First-principles data

At the r²SCAN+rVV10 level, CsVOF$_3$ in P4bm shows a volume of 15.9 Å³ per atom. As measured, CsVOF3 (Pbam) has a volume of 17.16 Å³/atom (150 K, diffraction).

At the DFT-r2SCAN level, CaNiIn$_3$ in Pmma shows a volume of 22.0 Å³ per atom.

At the DFT-PBE level, LaRu2Si2 in I4/mmm shows a volume of 18.0 Å³ per atom.

At the r²SCAN+rVV10 level, KSiB$_3$ in Cm shows a volume of 12.7 Å³ per atom.

According to DFT-r2SCAN, LuCu$_5$ in F$\bar{4}$3m has a volume of 13.7 Å³ per atom.

At the r²SCAN+U+rVV10 level, V$_2$OBr$_2$ in I4/mmm shows a volume of 20.0 Å³ per atom.

At the r²SCAN+rVV10 level, AgFeS$_2$ in P$\bar{4}$m2 shows a volume of 20.5 Å³ per atom. Measurements on AgFeS2 (I-42d) find a volume of 20.04 Å³/atom (diffraction).

At the optB86b-vdW level, MgCO$_3$ in R32 shows a volume of 9.8 Å³ per atom. In the lab, MgCO3 (R-3c) shows a volume of 9.32 Å³/atom (diffraction).

According to DFT-r2SCAN, KReO$_4$ in Cmcm has a volume of 18.8 Å³ per atom. In the lab, KReO4 (I41) shows a volume of 16.84 Å³/atom (diffraction).

According to DFT-r2SCAN, Sr$_2$MnPdO$_5$ in P4/mmm has a volume of 12.6 Å³ per atom.

According to DFT-HSE06, ZnAl2Se2S2 in C2 has a volume of 23.0 Å³ per atom.

At the r²SCAN+U level, Rb$_4$Fe$_5$O$_{10}$ in I$\bar{4}$ shows a volume of 17.2 Å³ per atom.

At the DFT-r2SCAN level, MnRhTe in F$\bar{4}$3m shows a volume of 19.3 Å³ per atom.

According to r²SCAN+U+rVV10, MnWI$_5$ in C222$_1$ has a volume of 37.4 Å³ per atom.

At the HSEsol level, Rb$_2$CuP$_3$S$_9$ in P1 shows a volume of 27.6 Å³ per atom.

At the r²SCAN+rVV10 level, V$_2$(SO$_4$)$_3$ in P1 shows a volume of 13.5 Å³ per atom.

At the r²SCAN+U level, Ba4Ni3O9 in P312 shows a volume of 14.5 Å³ per atom.

At the DFT-r2SCAN level, GdPt in I41/amd shows a volume of 22.8 Å³ per atom. When GdPt (Pnma) is measured, the volume is 22.25 Å³/atom (diffraction).

According to r²SCAN+rVV10, Lu2Y6Ge3I8 in P2/m has a volume of 32.7 Å³ per atom.

At the DFT-PBE level, Zr$_4$As$_5$S$_3$ in P4mm shows a volume of 18.8 Å³ per atom.

According to DFT-r2SCAN, BiPO$_4$ in P4/nbm has a volume of 11.8 Å³ per atom. When BiPO4 (P21/m) is measured, the volume is 13.44 Å³/atom (diffraction).

At the r²SCAN+D4 level, AcTeI in P2$_1$/c shows a volume of 42.9 Å³ per atom.

At the DFT-PBE level, KClO$_4$ in I$\bar{4}$2m shows a volume of 18.4 Å³ per atom. When KClO4 (Pnma) is measured, the volume is 14.80 Å³/atom (120 K, diffraction).

According to r²SCAN+rVV10, RbTlBr3 in C2/m has a volume of 37.9 Å³ per atom.

At the DFT-r2SCAN level, Mn$_2$PdPt in I4/mmm shows a volume of 14.7 Å³ per atom.

At the DFT-PBE level, Y$_4$PtGa$_{12}$ in Im$\bar{3}$m shows a volume of 19.0 Å³ per atom.

At the r²SCAN+U level, SrCdMn2O6 in Pmn21 shows a volume of 10.7 Å³ per atom.

According to DFT-r2SCAN, CuS$_2$ in Pnma has a volume of 18.9 Å³ per atom. When CuS2 (P21) is measured, the volume is 15.50 Å³/atom (293 K, diffraction).

According to DFT-r2SCAN, Hf3Pt4Sb4 in I-42m has a volume of 22.9 Å³ per atom.

At the DFT-r2SCAN level, AuBi$_2$I in R$\bar{3}$m (treated as non-magnetic) shows a volume of 32.7 Å³ per atom.

At the DFT-HSE06 level, RbMnCl$_3$ in Pm$\bar{3}$m shows a volume of 26.1 Å³ per atom.

At the r²SCAN+rVV10 level, TiSnS3 in P-31m shows a volume of 28.5 Å³ per atom.